1. CrO(OH) (Pmn21): GGA-PBE maximum atomic magnetic moment μ_max 2.31 μB, saturation magnetisation μ_0M_s 0.00 T, energy by which FM order is favored over the best competing order -29.6 meV per magnetic atom
2. Fe3 Mg1 O8 V2 (No. 12): r²SCAN (remark: the magnetic order is undecided) maximum atomic magnetic moment μ_max 3.66 μB, saturation magnetisation μ_0M_s 0.06 T, magnitude of the spin polarization at the Fermi level 2 %, energy by which FM order is favored over the best competing order -217 meV per magnetic atom
3. F6 Na2 Tc1 (No. 136): r²SCAN maximum atomic magnetic moment μ_max 1.74 μB, saturation magnetisation μ_0M_s 0.28 T, energy by which FM order is favored over the best competing order 0.0 meV per magnetic atom
4. Fe1 K3 O5 (No. 140): r²SCAN+U maximum atomic magnetic moment μ_max 1.44 μB, saturation magnetisation μ_0M_s 0.23 T, energy by which FM order is favored over the best competing order 489 meV per magnetic atom
5. MnO (I-4m2): r²SCANh maximum atomic magnetic moment μ_max 3.96 μB, saturation magnetisation μ_0M_s 0.00 T [lab value: MnO (Fm-3m): ordered moment 5 μB (for Mn, neutron diffraction)]
6. B2 Fe1 (No. 191): r²SCAN maximum atomic magnetic moment μ_max 3.04 μB, saturation magnetisation μ_0M_s 1.57 T, magnitude of the spin polarization at the Fermi level 56 %, energy by which FM order is favored over the best competing order 205 meV per magnetic atom
7. F12 Mn3 Rb4 (No. 65): r²SCAN+U (remark: the magnetic order is undecided) maximum atomic magnetic moment μ_max 4.20 μB
8. LuFeO3 (R3c): r²SCAN maximum atomic magnetic moment μ_max 3.76 μB, saturation magnetisation μ_0M_s 0.00 T, energy by which FM order is favored over the best competing order -249 meV per magnetic atom [lab value: LuFeO3 (P63cm): ordered moment 2.84 μB (for Fe, at 6 K, by neutron diffraction, on a bulk sol-gel sample); LuFeO3 (Pnma): saturation magnetisation 0.0119 T (orthoferrite, weak net moment)]
9. MnZnSi2As4 (I-4): r²SCAN maximum atomic magnetic moment μ_max 4.15 μB, saturation magnetisation μ_0M_s 0.00 T, energy by which FM order is favored over the best competing order -14.4 meV per magnetic atom
10. Br1 S1 Yb1 (No. 59): r²SCAN+rVV10 (remark: the magnetic order is undecided) maximum atomic magnetic moment μ_max 0.76 μB, saturation magnetisation μ_0M_s 0.00 T, magnitude of the spin polarization at the Fermi level 0.0 %, energy by which FM order is favored over the best competing order -3 meV per magnetic atom
11. Mn3Cr2I12 (R-3): r²SCAN+U+rVV10 maximum atomic magnetic moment μ_max 4.59 μB, saturation magnetisation μ_0M_s 0.44 T, energy by which FM order is favored over the best competing order 13 meV per magnetic atom
12. Eu2 Ir3 Pt1 Si4 (No. 115): GGA-PBE maximum atomic magnetic moment μ_max 6.62 μB, saturation magnetisation μ_0M_s 0.00 T, magnitude of the spin polarization at the Fermi level 0.0 %, energy by which FM order is favored over the best competing order -17 meV per magnetic atom
13. Ca1 Mn2 O6 Sr1 (No. 26): r²SCAN+U maximum atomic magnetic moment μ_max 2.51 μB, saturation magnetisation μ_0M_s 0.00 T, energy by which FM order is favored over the best competing order -34 meV per magnetic atom
14. F8 Mn1 Ni2 (No. 2): r²SCAN+rVV10 maximum atomic magnetic moment μ_max 2.48 μB, saturation magnetisation μ_0M_s 0.28 T, energy by which FM order is favored over the best competing order -25 meV per magnetic atom
15. LiAl2RuO6 (R3): r²SCAN maximum atomic magnetic moment μ_max 1.56 μB, energy by which FM order is favored over the best competing order -32.6 meV per magnetic atom
16. Br6 Nb1 Rb2 V1 (No. 164): r²SCAN+U+rVV10 maximum atomic magnetic moment μ_max 2.47 μB, saturation magnetisation μ_0M_s 0.00 T, energy by which FM order is favored over the best competing order -268 meV per magnetic atom
17. Fe2 O5 P1 (No. 109): r²SCAN maximum atomic magnetic moment μ_max 3.71 μB, saturation magnetisation μ_0M_s 0.00 T, energy by which FM order is favored over the best competing order -85.1 meV per magnetic atom [lab value: Fe2 O5 P1 (Pnma): ordered moment 4.22 μB (for Fe, the larger of two iron sites, at 12.1 K)]
18. Cl1 F5 Ti2 (No. 38): r²SCAN+rVV10 maximum atomic magnetic moment μ_max 0.69 μB, saturation magnetisation μ_0M_s 0.18 T, energy by which FM order is favored over the best competing order 4 meV per magnetic atom
19. Ba2FeSnO6 (Cm): r²SCAN maximum atomic magnetic moment μ_max 3.70 μB, saturation magnetisation μ_0M_s 0.00 T, energy by which FM order is favored over the best competing order -48 meV per magnetic atom
20. Ca2 Mo1 O4 (No. 12): r²SCAN maximum atomic magnetic moment μ_max 1.08 μB, saturation magnetisation μ_0M_s 0.00 T, energy by which FM order is favored over the best competing order -3 meV per magnetic atom
21. As1 Mn1 Nb1 (No. 189): r²SCAN (remark: the magnetic order is undecided) maximum atomic magnetic moment μ_max 3.15 μB, saturation magnetisation μ_0M_s 0.23 T, magnitude of the spin polarization at the Fermi level 23 %, energy by which FM order is favored over the best competing order -195 meV per magnetic atom
22. Mn2 Os1 Ru1 (No. 225): r²SCAN maximum atomic magnetic moment μ_max 3.32 μB, saturation magnetisation μ_0M_s 1.34 T, magnitude of the spin polarization at the Fermi level 73 %, energy by which FM order is favored over the best competing order 61 meV per magnetic atom
23. Fe1 O3 V1 (No. 33): r²SCAN+U maximum atomic magnetic moment μ_max 3.83 μB, saturation magnetisation μ_0M_s 0.00 T, energy by which FM order is favored over the best competing order -155 meV per magnetic atom [lab value: Fe1 O3 V1 (phase not stated): saturation moment per atom 0.03 μB (4.2 K, at 11 kG, weak net moment, vibrating coil magnetometer)]
24. Mn3 Sb4 (No. 12): GGA-PBE maximum atomic magnetic moment μ_max 2.99 μB, saturation magnetisation μ_0M_s 0.62 T, magnitude of the spin polarization at the Fermi level 8 %, energy by which FM order is favored over the best competing order 6 meV per magnetic atom
25. Al4 Gd1 Lu1 Sc2 (No. 47): r²SCAN maximum atomic magnetic moment μ_max 7.27 μB, saturation magnetisation μ_0M_s 0.50 T, magnitude of the spin polarization at the Fermi level 13 %, energy by which FM order is favored over the best competing order 13 meV per magnetic atom
26. Eu1 Os2 (No. 227): r²SCAN maximum atomic magnetic moment μ_max 6.63 μB, saturation magnetisation μ_0M_s 1.15 T, magnitude of the spin polarization at the Fermi level 35 %
27. F6 Mn1 Pt1 (No. 148): r²SCAN maximum atomic magnetic moment μ_max 4.07 μB, saturation magnetisation μ_0M_s 0.00 T, energy by which FM order is favored over the best competing order -13.5 meV per magnetic atom
28. F12 Mg3 Ni2 (No. 146): r²SCAN+U (remark: the magnetic order is undecided) maximum atomic magnetic moment μ_max 1.73 μB, saturation magnetisation μ_0M_s 0.13 T, energy by which FM order is favored over the best competing order 0.0 meV per magnetic atom
29. BeCrCl4 (P42/mcm): r²SCAN+rVV10 maximum atomic magnetic moment μ_max 3.36 μB, saturation magnetisation μ_0M_s 0.00 T, energy by which FM order is favored over the best competing order -2 meV per magnetic atom
30. Ag1 Cr1 S2 (No. 227): r²SCAN+rVV10 maximum atomic magnetic moment μ_max 2.87 μB, saturation magnetisation μ_0M_s 0.51 T, energy by which FM order is favored over the best competing order 10 meV per magnetic atom [lab value: Ag1 Cr1 S2 (R3m): ordered moment 2.66 μB (for Cr, 1.5 K, neutron powder diffraction)]
31. Fe1 O6 P2 (No. 15): r²SCAN+U maximum atomic magnetic moment μ_max 3.48 μB, saturation magnetisation μ_0M_s 0.00 T, energy by which FM order is favored over the best competing order -2 meV per magnetic atom
32. NiCoAlO4 (Imma): r²SCAN+U maximum atomic magnetic moment μ_max 1.68 μB, saturation magnetisation μ_0M_s 0.00 T, energy by which FM order is favored over the best competing order -6 meV per magnetic atom